BiOF (bismuth oxyfluoride) [P2₁3] / HSE06 hybrid DFT / theoretical energy band gap 4.4 eV [expt.: BiOF (P4/nmm): optical gap 3.67 eV (from a Tauc plot for an indirect gap, at an unstated temperature, by diffuse reflectance, on a powder)]
ZrGa₂Al [I4/mmm] / r2SCAN meta-GGA / theoretical energy band gap 0.0 eV
hexagonal lanthanum oxysulfide [P-3m1] / HSE06 hybrid DFT / theoretical energy band gap 4.1 eV
BaSi2Se5 [Pnma] / HSE06 hybrid DFT / theoretical energy band gap 2.1 eV